## AuKF$_6$ (R$\bar{3}$)
GGA-PBEsol results
remark: without LO-TO splitting
top optical phonon: 615 cm-1

## Sc$_3$Se$_2$S$_2$ (C2/m), +2% (001) biaxial strain
r²SCAN results
density of states within about 0.2 eV of the Fermi level: 0.311 states/eV per atom
energy relative to the unstrained cell: 7.946 meV/atom
mean in-plane stress, positive in tension: 2.861 GPa

## TiHfB$_4$ (P6/mmm), 1/1 SL
r²SCAN results
remark: doubtful: two programs disagree under PBEsol
resistivity from phonons at 300 K (in the basal plane): 5.297 μΩ cm
resistivity from phonons at 300 K (along c): 7.695 μΩ cm
electron-phonon coupling constant λ: 0.121

## MgSiN$_2$ (P3m1)
DFT-LDA results
volume: 11 Å³/atom

## Cu$_2$CaP$_2$ (P$\bar{3}$m1)
r²SCAN results
volume: 17 Å³/atom

## ZrCa$_6$Se$_8$ (Fm$\bar{3}$m)
r²SCAN results
remark: without LO-TO splitting
top optical phonon: 263 cm-1

## GeSi$_5$C$_2$ (Amm2), at p = 3 GPa
GGA-PBEsol results
density of states within about 0.2 eV of the Fermi level: 0.158 states/eV per atom

## SnIn$_2$Au$_2$Sb (P$\bar{4}$m2)
rVV10 results
volume: 27 Å³/atom

## Sn$_2$AuNi (P$\bar{3}$m1)
OFR2 results
volume: 19 Å³/atom

## ScGaBi2S6 (Pm)
AM05 results
computed smallest direct gap: 0.973 eV

## β-cristobalite SiO$_2$ (I$\bar{4}$2d), -1% strain applied along the [110] axis
r²SCAN results
remark: without LO-TO splitting
top optical phonon: 1134 cm-1
experimental value: unstrained SiO2 (P42/mnm): highest zone-centre phonon = 966.2 cm⁻¹ (Raman)

## In$_3$P$_2$As (Imm2)
GGA-PBEsol results
transverse speed of sound in a polycrystal: 2.446 km/s
elastic Debye temperature: 273.3 K